DFT results

| formula | space group | case | functional | volume per atom [Å^3/atom] | observed |
|---|---|---|---|---|---|
| ScGe | P21/m | - | PET-OMAD-S (machine-learned potential) | 19 | - |
| Mn$_{3}$Si$_{4}$ | I4/mmm | - | r2SCAN | 11 | - |
| In$_{2}$HgCu$_{2}$Se$_{5}$ | Cm | - | LDA | 24 | - |
| Ti2ZrMo2 | R-3m | - | r2SCAN+SOC | 17 | - |
| Ga$_{2}$ZnCuLa | I$\bar{4}$m2 | - | vdW-DF-cx | 19 | - |
| Ti$_{2}$InC | R3m | - | PET-OMat-S (machine-learned potential) | 15 | - |
| La$_{4}$Te$_{3}$SeS$_{3}$ | C2 | - | r2SCAN | 33 | - |
| Bi$_{2}$Sb$_{2}$S$_{2}$Te$_{3}$Se | Cm | - | r2SCAN+D3(BJ) | 30 | - |
| Pb$_{4}$SnSeTe$_{4}$ | C2/m | - | PET-OMat-S (machine-learned potential) | 34 | - |
| Pb$_{2}$Ca$_{6}$NF | Fm$\bar{3}$m | - | PBEsol | 23 | - |
| Al$_{2}$AsSb | Pmn2$_{1}$ | - | r2SCAN | 26 | - |
| Ru$_{2}$Nb$_{3}$Ta | Amm2 | - | HSE06 | 16 | - |
| Ag3AuSe2 | R32 | - | PBEsol | 21 | Ag3AuSe2 (I4132): volume 20.52 Å³/atom (diffraction) |
| MoTi$_{5}$Sb$_{2}$ | P$\bar{4}$m2 | - | PET-OMat-S (machine-learned potential) | 17 | - |
| Cu$_{2}$MgBaSi$_{2}$ | P$\bar{3}$m1 | - | HISS | 20 | - |
| bct In | - | under uniaxial strain of +0.8% in the [110] direction | vdW-DF2 | 34 | unstrained In (I4/mmm): volume 26.02 Å³/atom (diffraction) |
| SnMgAsSb | R3m | - | optB88-vdW | 31 | - |
| GaHf$_{2}$N | R3m | at 7.5 GPa | MACE-MPA-0 (machine-learned potential) | 15 | - |
| PbZnAg$_{2}$Te$_{4}$ | I$\bar{4}$2m | at 4 GPa | r2SCAN+SOC | 30 | - |
| Cu2Al | I4/mmm | - | r2SCAN | 12 | - |
| WCs$_{3}$O$_{3}$F$_{3}$ | R3 | - | TM | 21 | - |
| InAuNiSn | P3m1 | -0.75% biaxial strain in the (11-20) plane | PET-OMat-S (machine-learned potential) | 20 | - |
| Ru$_{4}$Zr$_{3}$HfSb$_{4}$ | P$\bar{4}$3m | - | PBEsol | 20 | - |
| Ga$_{3}$ZnTa$_{2}$ | R$\bar{3}$m | - | vdW-DF2 | 17 | - |
| ZrZnN$_{2}$ | I$\bar{4}$2d | - | PET-OMat-S (machine-learned potential) | 14 | - |
| RhCo$_{2}$Y$_{2}$Ge | C2/m | - | PBEsol | 16 | - |
| Al$_{3}$InP$_{2}$Sb$_{2}$ | C2 | - | PBEsol | 26 | - |
| HgTe | F-43m | - | PET-OMAD-S+D3(BJ) (machine-learned potential) | 33 | volume 34.01 Å³/atom (diffraction) |
| Ga$_{3}$P$_{2}$As | P3m1 | - | WC | 21 | - |
| SnZnSr | P6$_{3}$/mmc | - | r2SCAN | 28 | - |
| AlNb$_{2}$W | P4/mmm | - | PBEsol | 17 | - |
| Al$_{2}$Hg | Fm$\bar{3}$m | - | PET-OMat-S (machine-learned potential) | 21 | - |